MnO (I-43d) was studied in r2SCAN+U, where its net magnetic moment μ equals 0.00 μB per atom. Within r2SCAN+rVV10, CsTlI4 (I4/mcm) is found to have a net magnetic moment μ of 0.00 μB per atom. LaFeNiAs2 (I-4m2) was studied in r2SCAN, where its net magnetic moment μ equals 0.00 μB per atom. Within r2SCAN, VCo2B4 (Immm) is found to have a net magnetic moment μ of 0.00 μB per atom. Tl2Hg3Se3S (P-1) was studied in HSE06+D3, where its net magnetic moment μ equals 0.00 μB per atom. Within r2SCAN+U, CuMn2F6 (P4_2/mnm) (remark: the magnetic order is undecided) is found to have a net magnetic moment μ of 1.00 μB per atom. Mg7Ag13 (P2/m) was studied in r2SCAN, where its net magnetic moment μ equals 0.00 μB per atom. Within r2SCAN+U, LiNiP3O9 (R3) (remark: the magnetic order is undecided) is found to have a net magnetic moment μ of 0.14 μB per atom. Within r2SCAN, Y3Co2In4 (P-6) is found to have a net magnetic moment μ of 0.10 μB per atom. Within r2SCAN+rVV10, NiTaTe5 (Cmcm) is found to have a net magnetic moment μ of 0.00 μB per atom. Measurements on UPSe (I4/mmm) find a saturation moment per atom of 0.3433 μB (5 K, spontaneous moment from easy-axis magnetisation). UPSe (P4/nmm) was studied in PBE, where its net magnetic moment μ equals 0.75 μB per atom. Within PBE, CaPt3B (P4mm) is found to have a net magnetic moment μ of 0.00 μB per atom.